DFT results

Task: estimate the r2SCAN+rVV10 result for SiSe (space group Cmc2₁).
Answer: atomic volume 24.4 Å³ per atom

Task: estimate the PET-OMAD-S (machine-learned potential) result for Sn₃S (space group Pmm2) (ε_biax = +2% in the (001) plane).
Answer: atomic volume 26.3 Å³ per atom

Q: What does DFT-PBEsol give for Ga₂Cu₂ZrHf (space group P-6m2) (+0.5% uniaxial deformation along [0001])?
A: The atomic volume is 15.9 Å³ per atom.

Task: estimate the DFT-r2SCAN result for SnTiCa₂O₆ (space group Fm-3m).
Answer: atomic volume 12.3 Å³ per atom

Task: estimate the MACE-MPA-0 (machine-learned potential) result for Ni₅Fe₃Mn₂ (space group P4/mmm).
Answer: atomic volume 11.5 Å³ per atom

Task: estimate the DFT-r2SCAN result for Cd4Sn2S3Se3 (space group Cm).
Answer: atomic volume 23.0 Å³ per atom

As measured, BiTe (Fm-3m) has a volume of 33.85 Å³/atom (diffraction).
Task: estimate the WC result for BiTe (space group Fm-3m).
Answer: atomic volume 32.7 Å³ per atom

Q: What does PET-OMat-S (machine-learned potential) give for NiMn₄Ta₅ (space group P4/mmm) (at 16 GPa)?
A: The atomic volume is 13.5 Å³ per atom.

Q: What does GFN1-xTB (tight binding) give for GeBi₆Te₁₀ (space group R-3m) (ε_biax = -1.2% in the (0001) plane)?
A: The atomic volume is 29.1 Å³ per atom.

Q: What does WC give for Al₂GeSe (space group I-42d) (at 4 GPa)?
A: The atomic volume is 22.4 Å³ per atom.

Experiment gives MoCo3 (P63/mmc) a volume of 11.69 Å³/atom (diffraction).
Q: What does MACE-MPA-0 (machine-learned potential) give for D019 MoCo3 (space group P63/mmc)?
A: The atomic volume is 11.6 Å³ per atom.

As measured, Sn4Pt (Ccce) has a volume of 23.39 Å³/atom (diffraction).
Task: estimate the SevenNet-l3i5 (machine-learned potential) result for Sn₄Pt (space group Ccce).
Answer: atomic volume 24.8 Å³ per atom